Within HSE06 hybrid DFT, orthorhombic MoW2RuCN (Imm2, no. 44) is found to have an atomic volume of 11.9 Å^3/atom.

Within r²SCAN0, tetragonal silver mercury aluminum telluride AgHg2AlTe4 (I-42m, no. 121) (3 GPa) is found to have an atomic volume of 30.7 Å^3/atom.

Within r2SCAN meta-GGA, In4GeO8 (C2/m) is found to have an atomic volume of 13.3 Å^3/atom.

Within r2SCAN meta-GGA, TiSiO4 (Cmmm) (at 20 GPa) is found to have an atomic volume of 8.5 Å^3/atom.

In4Al2NSbAs4 (Pm) (+1% uniaxial strain along [100]) was studied in r2SCAN meta-GGA, where its atomic volume equals 25.1 Å^3/atom.

Within PET-MAD-S 1.6 (machine-learned potential), trigonal intermetallic V2Mo (P-3m1, no. 164) is found to have an atomic volume of 14.2 Å^3/atom.

Measurements on unstrained WNi4 (I4/m) find a volume of 11.67 Å³/atom (diffraction). tetragonal intermetallic WNi4 (I4/m, no. 87) (uniaxial strain ε = -2.4% along [110]) was studied in HSE06 hybrid DFT, where its atomic volume equals 11.2 Å^3/atom.

rhombohedral intermetallic Ag2Ga3Al3 (R32, no. 155) was studied in DFT-LDA, where its atomic volume equals 16.4 Å^3/atom.

rhombohedral Zr2CO (R-3m, no. 166) (4 GPa) was studied in HSE06 hybrid DFT, where its atomic volume equals 12.3 Å^3/atom.

Within optB88-vdW, tetragonal intermetallic RuRh2In2Ga (I4/mmm, no. 139) is found to have an atomic volume of 16.2 Å^3/atom.

In the lab, unstrained Fe3Ga (Pm-3m) shows a volume of 12.67 Å³/atom (diffraction). Fe3Ga (Immm) (+1% uniaxial strain along [010]) was studied in PET-OMat-S (machine-learned potential), where its atomic volume equals 12.2 Å^3/atom.

In the lab, TaCo3 (Pm-3m) shows a volume of 12.36 Å³/atom (diffraction). γ′-TaCo3 was studied in mBEEF, where its atomic volume equals 11.4 Å^3/atom.